First-principles data

CuAu-ordered CuInS2 (P-4m2) / r2SCAN meta-GGA / theoretical density: 4.744 g/cm^3 / avg. NN distance r$_{NN}$: 2.357 Å / length of lattice vector a: 3.933 Å / unit-cell edge length c: 5.488 Å / mean bond length between the S site and its 4 nearest neighbours: 2.401 Å; vs expt.: a = 3.932, c = 5.498 Å (single crystal, single-crystal X-ray diffraction); CuInS2 (chalcopyrite, I-42d): density 4.75 g/cm³
AgAlS2 (P-4m2), on the lattice of AgAlSe2 / WC+SOC / calculated minimum direct band gap: 0.968 eV; vs expt.: unstrained AgAlS2 (chalcopyrite, I-42d): band gap 3.13 eV
Ga$_{2}$IrSc (Cmcm, orthorhombic), 3 GPa / r2SCAN+SOC / density of states within about 0.2 eV of the Fermi energy: 0.526 states/eV per atom
BiAg$_{2}$AsO$_{6}$ (C2, monoclinic) / DFT (PBEsol) / G$_{VRH}$: 22.48 GPa / VRH Young's modulus: 62.52 GPa / maximum zone-centre vibrational frequency of the computational cell: 607.1 cm-1 / Voigt-Reuss-Hill Poisson ratio ν$_{VRH}$: 0.391 / polycrystalline longitudinal sound velocity: 4.146 km s⁻¹ / polycrystalline shear wave velocity: 1.757 km s⁻¹